{"compound": "FeCoSn4", "space_group": "I422", "method": "PET-OMat-S (machine-learned potential)", "volume [Å3/atom]": 19.0}
{"compound": "Ni6HfGe4", "space_group": "P-6m2", "method": "vdW-DF2", "volume [Å3/atom]": 14.5}
{"compound": "FePt3Pd12 intermetallic", "space_group": "P4/mmm", "method": "DFT-PBEsol", "volume [Å3/atom]": 14.5}
{"compound": "Nb8Co intermetallic", "space_group": "Fmmm", "system": "at 4 GPa", "method": "PET-OMat-S (machine-learned potential)", "volume [Å3/atom]": 17.1}
{"compound": "Sn2PtS3Se3", "space_group": "P3m1", "system": "-0.8% biaxial strain in the (0001) plane", "method": "MACE-MPA-0+D3(BJ) (machine-learned potential)", "volume [Å3/atom]": 22.5}
{"compound": "Ga2In2PSb3", "space_group": "P3m1", "system": "at 6 GPa", "method": "r²SCAN0", "volume [Å3/atom]": 26.6}
{"compound": "In2Ba2P2O", "space_group": "I4/mmm", "method": "DFT (r2SCAN)", "volume [Å3/atom]": 25.3}
{"compound": "VPO5", "space_group": "P4/nmm", "system": "started as P4/n", "method": "PET-OMAD-S (machine-learned potential)", "volume [Å3/atom]": 11.9, "experiment": "VPO5 (Pnma): volume = 11.87 Å³/atom (diffraction)"}
{"compound": "Sc5AuAg4", "space_group": "P4/mmm", "method": "MS1", "volume [Å3/atom]": 19.9}
{"compound": "NbCo2Si", "space_group": "Fm-3m", "method": "SCAN", "volume [Å3/atom]": 12.6}
{"compound": "FeCoNi3 intermetallic", "space_group": "R3m", "system": "at 16 GPa", "method": "DFT (r2SCAN)", "volume [Å3/atom]": 10.1}
{"compound": "Zr3PbC (zirconium lead carbide)", "space_group": "Cmcm", "system": "-0.8% biaxial strain in the (010) plane", "method": "DFT-PBEsol", "volume [Å3/atom]": 19.0}
{"compound": "TaNbCo4", "space_group": "P-6m2", "method": "DFT (r2SCAN)", "volume [Å3/atom]": 13.0}
{"compound": "Ti2PdSb3 (titanium palladium antimonide)", "space_group": "P-4m2", "method": "DFT (r2SCAN)", "volume [Å3/atom]": 20.3}
{"compound": "YbB12 (ytterbium boride)", "space_group": "Fm-3m", "method": "hybrid DFT (HSE06)", "volume [Å3/atom]": 8.0, "experiment": "volume = 7.99 Å³/atom (200 K, diffraction)"}
{"compound": "La2OsRhSi4 (lanthanum osmium rhodium silicide)", "space_group": "Amm2", "system": "+2% uniaxial strain along [100]", "method": "DFT (r2SCAN)", "volume [Å3/atom]": 19.2}
{"compound": "Sc7AlN8 (scandium aluminum nitride)", "space_group": "Imm2", "system": "at 8 GPa", "method": "DFT (r2SCAN)", "volume [Å3/atom]": 12.5}
{"compound": "Rh2Cu2Zn intermetallic", "space_group": "R-3m", "method": "hybrid DFT (HSE06)", "volume [Å3/atom]": 13.1}
{"compound": "TiMo intermetallic", "space_group": "Fd-3m", "method": "hybrid DFT (HSE06)", "volume [Å3/atom]": 15.8}
{"compound": "PdNiSi (palladium nickel silicide)", "space_group": "P4/nmm", "method": "r²SCAN+rVV10", "volume [Å3/atom]": 12.5}
{"compound": "Cu5Co7 intermetallic", "space_group": "P3m1", "method": "DFT-PBEsol", "volume [Å3/atom]": 10.8}
{"compound": "HfO2 (hafnium oxide)", "space_group": "Pbcn", "system": "+0.75% uniaxial strain along [001]", "method": "hybrid DFT (HSE06)", "volume [Å3/atom]": 12.1, "experiment": "unstrained HfO2 (P21/c): volume = 11.53 Å³/atom (diffraction)"}
{"compound": "C14H14N4O4", "space_group": "P-1", "method": "HSE06+D3(BJ)", "volume [Å3/atom]": 9.5, "experiment": "volume = 9.93 Å³/atom (298 K, diffraction)"}
{"compound": "Fe2PtPd4Ni5 intermetallic", "space_group": "Pm", "method": "MACE-MPA-0 (machine-learned potential)", "volume [Å3/atom]": 13.2}
{"compound": "B2 PdAl", "space_group": "Pm-3m", "system": "+0.5% uniaxial strain along [111]", "method": "MACE-MPA-0 (machine-learned potential)", "volume [Å3/atom]": 14.4}
{"compound": "ZrIn3 intermetallic", "space_group": "I4/mmm", "method": "MS2", "volume [Å3/atom]": 21.9}
{"compound": "CdHg2Zn2Se5 (cadmium mercury zinc selenide)", "space_group": "R3m", "method": "Stillinger-Weber (force field)", "volume [Å3/atom]": 25.7}
{"compound": "Ca3Ti2O7 (calcium titanium oxide)", "space_group": "I4/mmm", "method": "PET-MAD-S 1.6 (machine-learned potential)", "volume [Å3/atom]": 12.0}
{"compound": "Fe2Pt7 intermetallic", "space_group": "P-31m", "method": "EAM (force field)", "volume [Å3/atom]": 14.0}
{"compound": "TaSiC2", "space_group": "P3m1", "system": "+1.6% biaxial strain in the (0001) plane", "method": "PET-MAD-S 1.6 (machine-learned potential)", "volume [Å3/atom]": 12.5}
{"compound": "GaIn3Te2Se2", "space_group": "R3m", "system": "-1.2% biaxial strain in the (0001) plane", "method": "PET-OMat-S+D3(BJ) (machine-learned potential)", "volume [Å3/atom]": 30.3}
{"compound": "Al6Te7Se", "space_group": "Pm", "system": "at 1 GPa", "method": "rev-vdW-DF2", "volume [Å3/atom]": 25.7}